Calculated properties

Within DFT-HSE06, As5 In4 Sb1 (space group Imm2) (same cell size and shape as In4GaAs5) is found to have a calculated energy gap of 0.22 eV.
Within DFT-HSE06, C54 TiSi2 ((010) plane strained biaxially by +2%) is found to have a calculated energy gap of 0.00 eV. Experimentally, unstrained TiSi2 (Fddd) has a band gap of 0 eV (a metal, no gap).
Within DFT (LDA), CsI (space group Fm-3m) is found to have a calculated energy gap of 3.84 eV. Measurements on CsI (CsCl type, Pm-3m) find a band gap of 6.1 eV (mostly low-temperature values).
Ag2 Na1 Rb1 Te2 (space group P-3m1) was studied in vdW-DF3-opt2, where its calculated energy gap equals 0.47 eV.
Within DFT-HSE06, Ca2SnSb2 (space group Immm) is found to have a calculated energy gap of 0.00 eV.
Al1 Lu1 Nb2 O8 (space group Cm) (same cell size and shape as LuGaNb2O8) was studied in DFT-HSE06, where its calculated energy gap equals 4.83 eV.
C1 N1 Nb2 (space group Pmma) was studied in DFT-HSE06, where its calculated energy gap equals 0.00 eV.
MnAl (space group Pm-3m) (+0.8% biaxial strain in the (110) plane) was studied in PBEsol+DMFT, where its calculated energy gap equals 0.00 eV.
Sc4In3N7 (space group Immm) was studied in HISS, where its calculated energy gap equals 3.22 eV.
Within DFT-HSE06, Ba4 C2 Cu1 Na1 O10 (space group I-42m) (under an applied pressure of 6 GPa) is found to have a calculated energy gap of 2.91 eV.
Within r2SCAN+rVV10, Sc3ZnO (space group Pm-3m) is found to have a calculated energy gap of 0.00 eV.
Within DFT-r2SCAN, Al2 Cu1 Ta3 (space group P2/m) is found to have a calculated energy gap of 0.00 eV.